DFT results

Ag2CdSiS4 [Pc] was studied in r2SCAN+rVV10, where its calculated least direct gap equals 1.92 eV. Measurements on Ag2CdSiS4 (Pmn21) find a band gap of 2.56 eV (powder, diffuse reflectance).

Within HSE06, LiSiON [Pca21] is found to have a calculated least direct gap of 7.20 eV.

Within HSE06, LiTl2InF6 [Fm-3m] is found to have a calculated least direct gap of 5.14 eV and a calculated band gap with spin-orbit coupling of 4.98 eV.

HgP [C2/m] was studied in HSE06, where its calculated least direct gap equals 1.41 eV.